Calculated properties

r2SCAN meta-GGA gives TiMoSi (Fmmm, #69) (on the lattice of ZrMoSi) a density of states N(E) averaged over approximately E_F ± 0.2 eV of 0.934 states/eV per atom, a polarization-averaged intraband plasma energy of 3.484 eV and an orientation-averaged ρλ product of 12.70 10⁻¹⁶ Ω m².
r2SCAN+D3(BJ) predicts that Ti₂CuAl₃ (R3̄m, #166) (+0.75% biaxial strain in the (11-20) plane) has a density of states N(E) averaged over approximately E_F ± 0.2 eV of 0.463 states/eV per atom, a spin polarization near E_F of -39.03 %, a largest atomic spin magnetic moment of 0.803 μB, an E_strained − E_unstrained of 1.574 meV per atom and an average in-plane normal stress (+ tensile, − compressive) of 2.250 GPa.
r2SCAN meta-GGA predicts that Ta₂V₃Mn (R3̄m, #166) has a density of states N(E) averaged over approximately E_F ± 0.2 eV of 0.409 states/eV per atom.
DFT-LDA predicts that Ca₂ScRuO₆ (Fm3̄m, #225) (remark: not the ground state) has a density of states N(E) averaged over approximately E_F ± 0.2 eV of 0.505 states/eV per atom, a spin polarization near E_F of 5.10 % and a largest atomic spin magnetic moment of 0.717 μB.
HISS+SOC predicts that AuInAg₂ (P4mm, #99) has a density of states N(E) averaged over approximately E_F ± 0.2 eV of 0.275 states/eV per atom.
PBEsol+SOC predicts that full-Heusler CrCo₂Al has a density of states N(E) averaged over approximately E_F ± 0.2 eV of 1.024 states/eV per atom, a largest atomic spin magnetic moment of 1.505 μB and a largest absolute orbital contribution to an atom's magnetic moment of 0.014 μB.
TPSS gives Nb₂VMo (Fm3̄m, #225) a density of states N(E) averaged over approximately E_F ± 0.2 eV of 1.268 states/eV per atom and a Fermi velocity averaged over the Fermi surface of 4.902 10⁵ m/s.
SCAN gives SrMg₂InZn (I4mm, #107) (on the lattice of SrMg2InSn) a density of states N(E) averaged over approximately E_F ± 0.2 eV of 0.606 states/eV per atom.
r2SCAN+SOC gives YZrTe (P4/nmm, #129) a density of states N(E) averaged over approximately E_F ± 0.2 eV of 0.484 states/eV per atom.
r2SCAN+rVV10 gives SnSTe (P6₃mc, #186) a density of states N(E) averaged over approximately E_F ± 0.2 eV of 0.198 states/eV per atom.
rVV10 predicts that ZrPt₂Se₃Te₃ (P3m1, #156) has a density of states N(E) averaged over approximately E_F ± 0.2 eV of 0.275 states/eV per atom, an arithmetic mean of the Voigt and Reuss shear moduli of 26.78 GPa, a Hill-averaged Young's modulus of 67.24 GPa, a c11 of 118.6 GPa, a c12 of 35.24 GPa and a c13 of 27.08 GPa.
HSE06 hybrid DFT predicts that Ti3Pt (P63/mmc) has a density of states N(E) averaged over approximately E_F ± 0.2 eV of 0.602 states/eV per atom.
WC gives Fe₂Pt (Cmmm, #65) (on the lattice of Fe2Co) a density of states N(E) averaged over approximately E_F ± 0.2 eV of 1.084 states/eV per atom, a spin polarization near E_F of -31.42 % and a largest atomic spin magnetic moment of 2.526 μB.
r2SCAN meta-GGA predicts that Ti₂Cr (Cmcm, #63) (-1.5% biaxial strain in the (001) plane) has a density of states N(E) averaged over approximately E_F ± 0.2 eV of 1.220 states/eV per atom, an E_strained − E_unstrained of 4.398 meV per atom and an average in-plane normal stress (+ tensile, − compressive) of -3.409 GPa.
DFT (PBEsol) gives Sb₃Se₂ (R3̄m, #166) (-3.6% biaxial strain in the (0001) plane, other dimensions held) a density of states N(E) averaged over approximately E_F ± 0.2 eV of 0.545 states/eV per atom, an E_strained − E_unstrained of 25.60 meV per atom and an average in-plane normal stress (+ tensile, − compressive) of -4.553 GPa.
HSE06 hybrid DFT gives Y₄AuZn (P4/mmm, #123) a density of states N(E) averaged over approximately E_F ± 0.2 eV of 0.789 states/eV per atom.
r2SCAN+SOC predicts that TiTaNbIr (F4̄3m, #216) has a density of states N(E) averaged over approximately E_F ± 0.2 eV of 0.729 states/eV per atom and a Fermi velocity averaged over the Fermi surface of 3.623 10⁵ m/s.
DFT (PBEsol) gives RhZnCu₄ (F4̄3m, #216) a density of states N(E) averaged over approximately E_F ± 0.2 eV of 0.453 states/eV per atom, an arithmetic mean of the Voigt and Reuss shear moduli of 56.34 GPa, a Hill-averaged Young's modulus of 152.2 GPa, a c11 of 232.4 GPa, a c12 of 139.1 GPa and a c44 of 63.92 GPa.
Experimentally, Fe3Si (Fm-3m) has an ordered moment of 1.2 μB (for Fe). HSE06 hybrid DFT gives D03 triiron silicide a density of states N(E) averaged over approximately E_F ± 0.2 eV of 0.654 states/eV per atom, a spin polarization near E_F of -65.53 % and a largest atomic spin magnetic moment of 2.937 μB.
r2SCAN+SOC gives YRhAuAg (Pmmm) a density of states N(E) averaged over approximately E_F ± 0.2 eV of 0.113 states/eV per atom.
rVV10 gives nickel disilicide (Fm3̄m, #225) (+2.25% biaxial strain in the (110) plane) a density of states N(E) averaged over approximately E_F ± 0.2 eV of 0.324 states/eV per atom, a Fermi velocity averaged over the Fermi surface of 6.616 10⁵ m/s, an E_strained − E_unstrained of 7.716 meV per atom and an average in-plane normal stress (+ tensile, − compressive) of 4.443 GPa.
PBEsol+SOC gives rhombohedral antimony (R3̄m, #166) (+0.5% biaxial strain in the (11-20) plane) (remark: doubtful: the k-mesh, or the interpolation on it, may be too coarse) a density of states N(E) averaged over approximately E_F ± 0.2 eV of 0.068 states/eV per atom.
HSE06 hybrid DFT gives Zr₂Ir (I4/mcm, #140) a density of states N(E) averaged over approximately E_F ± 0.2 eV of 0.699 states/eV per atom.
HSE06+D3(BJ) gives TaF4 (I4/mmm) (-1% biaxial strain in the (001) plane) a density of states N(E) averaged over approximately E_F ± 0.2 eV of 0.234 states/eV per atom, an E_strained − E_unstrained of 3.211 meV per atom and an average in-plane normal stress (+ tensile, − compressive) of -3.940 GPa.
TM predicts that GeSi₈C (R3m, #160) (+1.5% biaxial strain in the (10-10) plane) has a density of states N(E) averaged over approximately E_F ± 0.2 eV of 0.069 states/eV per atom.
MGGAC gives YLaAgCu (F-43m) a density of states N(E) averaged over approximately E_F ± 0.2 eV of 0.779 states/eV per atom.
r2SCAN+SOC gives ScZr₂N (Cmmm, #65) a density of states N(E) averaged over approximately E_F ± 0.2 eV of 0.704 states/eV per atom and a Fermi velocity averaged over the Fermi surface of 3.783 10⁵ m/s.
WC predicts that HfCuAg₃Zn (R3m, #160) has a density of states N(E) averaged over approximately E_F ± 0.2 eV of 0.273 states/eV per atom.
HSE06 hybrid DFT predicts that YFe₂Ga₂C (P4/mmm, #123) (+3% biaxial strain in the (001) plane, other dimensions held) has a density of states N(E) averaged over approximately E_F ± 0.2 eV of 0.271 states/eV per atom, an E_strained − E_unstrained of 33.14 meV per atom and an average in-plane normal stress (+ tensile, − compressive) of 12.31 GPa.
vdW-DF2 gives VWAl (Cmcm, #63) a density of states N(E) averaged over approximately E_F ± 0.2 eV of 0.511 states/eV per atom.
DFT (PBEsol) predicts that Ti4AgAl5 (P4/mmm) has a density of states N(E) averaged over approximately E_F ± 0.2 eV of 0.744 states/eV per atom, an arithmetic mean of the Voigt and Reuss shear moduli of 61.04 GPa, a Hill-averaged Young's modulus of 156.4 GPa, a c11 of 207.4 GPa, a c12 of 53.44 GPa and a c13 of 98.42 GPa.
HSE06 hybrid DFT predicts that YCuSi (P6̄m2, #187) has a density of states N(E) averaged over approximately E_F ± 0.2 eV of 0.457 states/eV per atom and a Fermi velocity averaged over the Fermi surface of 5.923 10⁵ m/s.